{"formula": "magnesium calcium zinc oxide MgCa₂Zn₂O₅", "sg": "R3m", "xc": "MACE-MPA-0 (machine-learned potential)", "bulk modulus [GPa]": 90}
{"formula": "Ti2HfMoSi4", "sg": "Pmm2", "xc": "PET-OMAD-S (machine-learned potential)", "remark": "doubtful: it relaxed to a cell whose proportions differ from the given one's by over 8%", "bulk modulus [GPa]": 146}
{"formula": "ScGeSbTe₄", "sg": "Cccm", "xc": "SevenNet-0 (machine-learned potential)", "bulk modulus [GPa]": 40}
{"formula": "rhombohedral perovskite potassium niobium oxide", "xc": "PBE", "bulk modulus [GPa]": 100, "experiment": "KNbO3 (orthorhombic, Amm2): bulk modulus = 143 GPa (300 K, isothermal, Murnaghan fit to 12 GPa, high-pressure X-ray diffraction)"}
{"formula": "Sc₂CN", "sg": "R-3m", "xc": "PBE", "bulk modulus [GPa]": 173}
{"formula": "aluminum indium nitride AlInN₂", "sg": "R-3m", "case": "fixed ScInN₂ cell", "xc": "PBEsol", "bulk modulus [GPa]": 113}
{"formula": "strontium hafnium zirconium oxide Sr₂HfZrO₆", "sg": "Fm-3m", "case": "pressure: 5 GPa", "xc": "PBEsol", "bulk modulus [GPa]": 191}
{"formula": "cubic germanium monotelluride", "sg": "Fm-3m", "xc": "LAK", "bulk modulus [GPa]": 43, "experiment": "GeTe (R3m): bulk modulus = 36.7 GPa (resonant ultrasound spectroscopy at room temperature)"}